First-principles data

1. Ga2Al2Ge4TeSe3 (R3m), (0001) surface: band alignment (HSE06, as a correction to r²SCAN+rVV10) (remark: from the mean of two unlike faces) min(CBO, VBO) with respect to rutile TiO2 (HSE06) -3.61 eV, HSE06 valence band offset Ev(rutile TiO2) − Ev(material) -3.61 eV, CBO with respect to rutile TiO2 (HSE06, lowest-energy surface) 1.14 eV
2. intermetallic CaIrSn2 (No. 63): rev-vdW-DF2 formation enthalpy -0.48 eV atom⁻¹
3. Ba2SrTi2O7 (R-3m), (11-20) surface: HSE06, with the vacuum from r²SCAN E_vac − EC (HSE06) 1.61 eV, IP (HSE06, most stable facet) 6.74 eV
4. zinc beryllium sulfide Zn24Be3S26 (No. 8), neutral Zn vacancy: DFT (r2SCAN) M_tot(with vacancy) − M_tot(pristine) 0.00 Bohr magnetons
5. lithium hexachlorohafnate (No. 162): HSE06+D3 magnetization M 0.00 μ_B/atom
6. Co15Ge2Si3 (No. 139): DFT (r2SCAN) cell volume per atom 10.9 Å³ per atom
7. AlIr2O6 (Cmmm), (010) surface, slab: large: RPBE ΔE_OOH* (RPBE) 4.13 eV
8. aluminum ruthenium oxide Al3RuO6 (No. 5), temperature: 300: DFT (r2SCAN) maximum directional lattice thermal conductivity at room temperature from the Boltzmann transport equation with r2SCAN 20.22 W m⁻¹ K⁻¹, direction-averaged phonon thermal conductivity of the isotopically pure crystal at room temperature from the Boltzmann transport equation with r2SCAN 18.63 W m⁻¹ K⁻¹, four-phonon (4ph) share of scattering among the phonons responsible for heat transport at room temperature from the Peierls–Boltzmann equation in r2SCAN 2.0 %, Λ50 at room temperature (phonon BTE, r2SCAN) 94.7 nm, aa component of the lattice thermal conductivity tensor at room temperature (BTE with r2SCAN force constants) 20.20 W m⁻¹ K⁻¹, κL along b at room temperature (r2SCAN, phonon BTE) 18.57 W m⁻¹ K⁻¹
9. orthorhombic dibarium silicate(210) surface (No. 62): DFT (r2SCAN) surface energy per unit area 0.81 J m-2
10. BaMg2Cu9 (R-3m): DFT (r2SCAN) magnetization M 0.00 μ_B/atom
11. nickel aluminum germanide Ni4Al3Ge (No. 229), (110) slab, nonmagnetic calculation: DFT (r2SCAN) surface energy per unit area 1.41 J m-2
12. vanadium molybdenum sulfide VMo2S4 (No. 12): DFT (r2SCAN) cell volume per atom 16.5 Å³ per atom [experiment: volume = 16.03 Å³/atom (diffraction)]